Simulation summary

Q: What does DFT (PBEsol) give for Mn3P (space group I-4, #82) (-1.6% strain applied along the [001] axis)?
A: The calculated band gap is 0.00 eV.
When unstrained Mn3P (I-4) is measured, the band gap is 0 eV (a metal, no gap).